We ran HSE on the rubidium potassium rhodium chloride Rb₂KRhCl₆ (space group P3̄m1) and found that its lattice constant a is 7.193 Å, its lattice constant c is 7.632 Å, its density is 2.552 g/cm³, its mean distance to the nearest neighbour is 2.620 Å and its shortest distance between two atoms is 2.355 Å.

We ran r²SCAN on a sheet of LaAt3 and found that its lattice constant a is 4.512 Å, its lattice constant b is 10.49 Å and its height between the outermost atoms is 5.059 Å.

When pyrochlore gadolinium titanate is calculated with GGA-PBEsol, the lattice constant a is 10.12 Å. Experimentally, it has a = 10.185 Å (pyrochlore).

When SrCuO₆I (space group P312) is calculated with HSE, the lattice constant a is 5.104 Å and the lattice constant c is 5.410 Å.

We ran r²SCAN on the Pb_Hf defect in hafnium germanate (space group C2/c) (1/4 substitution) and found that its lattice constant a is 6.888 Å, its lattice constant b is 10.64 Å, its lattice constant c is 4.868 Å, its mean distance from the doped site to its 8 nearest neighbours is 2.269 Å and its change in volume per atom is 2.378 %.

When the Cu_Al defect in tialite (aluminum titanate) (1/12 substitution) is calculated with r²SCAN, the lattice constant a is 3.588 Å, the lattice constant b is 9.344 Å, the lattice constant c is 9.786 Å, the mean distance from the doped site to its 6 nearest neighbours is 2.003 Å and the change in volume per atom is 1.033 %.

We ran r²SCAN on the Fe-Pt compound FePt₈ (space group I4/mmm) and found that its lattice constant a is 8.324 Å, its lattice constant c is 3.901 Å, its density is 19.86 g/cm³, its mean distance to the nearest neighbour is 2.721 Å and its shortest distance between two atoms is 2.702 Å.

When the Mn_Cu defect in Cu-Al compound CuAl₇ (space group P4/mmm) (1/8 substitution) is calculated with r²SCAN, the lattice constant a is 3.961 Å, the lattice constant c is 7.801 Å, the mean distance from the doped site to its 12 nearest neighbours is 2.757 Å and the change in volume per atom is 0.119 %.

When the barium yttrium fluoride BaYF₅ (space group C2/c) is calculated with HSE, the lattice constant a is 4.424 Å, the lattice constant b is 16.22 Å and the lattice constant c is 5.909 Å.

We ran r²SCAN on the Sn_Ga defect in SC16 gallium arsenide (1/32 substitution) and found that its lattice constant a is 6.987 Å, its mean distance from the doped site to its 4 nearest neighbours is 2.643 Å and its change in volume per atom is 1.109 %.

When the As_Ge defect (site 2 of 3) in calcium zirconium platinum germanide Ca₂ZrPt₃Ge₄ (space group P4̄m2) (25% As-doped) is calculated with r²SCAN, the lattice constant a is 4.259 Å, the lattice constant c is 10.97 Å, the mean distance from the doped site to its 4 nearest neighbours is 2.512 Å and the change in volume per atom is 1.121 %.

We ran r²SCAN on the Hf-V-Sn compound HfV₆Sn₆ (space group P6/mmm) and found that its lattice constant a is 5.415 Å, its lattice constant c is 9.174 Å, its density is 8.527 g/cm³, its mean distance to the nearest neighbour is 2.764 Å and its shortest distance between two atoms is 2.708 Å. Measurements on HfV6Sn6 (P6/mmm) find a = 5.457, c = 9.168 Å (single crystal, 295 K, single-crystal X-ray diffraction).

When Al substituting for Si (site 5 of 8) in GeSi4C2 (space group Cm) (1 in 24) is calculated with r²SCAN, the lattice constant a is 5.830 Å, the lattice constant b is 3.366 Å, the lattice constant c is 20.62 Å, the mean distance from the doped site to its 4 nearest neighbours is 2.319 Å and the change in volume per atom is 0.096 %.

We ran r²SCAN on the Bi_V defect in Cr3Si-type V₃Ni (1/24 substitution) and found that its lattice constant a is 4.676 Å, its mean distance from the doped site to its 14 nearest neighbours is 2.808 Å and its change in volume per atom is 2.671 %.

When the Rh-Ni-Al compound RhNi₃Al₄ (space group P4/mmm) is calculated with r²SCAN, the lattice constant a is 2.901 Å and the lattice constant c is 11.54 Å.

We ran r²SCAN on Sb substituting for Cd in ilmenite CdSnO3 (space group R-3) (1 in 8) and found that its lattice constant a is 5.496 Å, its lattice constant c is 15.26 Å, its mean distance from the doped site to its 6 nearest neighbours is 2.371 Å and its change in volume per atom is 2.320 %.